DFT results

r2SCAN run on rhombohedral CdIn4P4Se [R3m, rhombohedral] finished: bulk elastic modulus = 65 GPa
r2SCAN run on orthorhombic C4FeY2 [Ibam, orthorhombic] finished: bulk elastic modulus = 150 GPa
r2SCAN+rVV10 run on monoclinic Bi2Rh finished: bulk elastic modulus = 98 GPa
r2SCAN+rVV10 run on tetragonal Na2S4SnZn [I-4, tetragonal] finished: bulk elastic modulus = 33 GPa
r2SCAN+D4 run on rhombohedral BiSb3Te6 [R3m, rhombohedral] finished: bulk elastic modulus = 28 GPa [experiment: BiSb3Te6 (alloy, R-3m): bulk modulus 39 GPa (ultrasonic pulse-echo)]
r2SCAN+rVV10 run on orthorhombic Bi2I4O13 [P212121, orthorhombic] finished: bulk elastic modulus = 45 GPa
r2SCAN run on orthorhombic Rh2Sn [Pnma, orthorhombic] finished: bulk elastic modulus = 198 GPa
r2SCAN run on monoclinic O9PrTa3 [P21/m, monoclinic] finished: bulk elastic modulus = 145 GPa
r2SCAN+rVV10 run on hexagonal FeSb2Y6 [P-62m, hexagonal] finished: bulk elastic modulus = 63 GPa
r2SCAN+rVV10 run on hexagonal Co3Li2NbO8 [P63mc, hexagonal] finished: bulk elastic modulus = 190 GPa
r2SCAN run on tetragonal Ag2CdGeSe4 [I-4, tetragonal] finished: bulk elastic modulus = 52 GPa
r2SCAN+rVV10 run on Sc3GeN2 [P63/mmc] finished: bulk elastic modulus = 153 GPa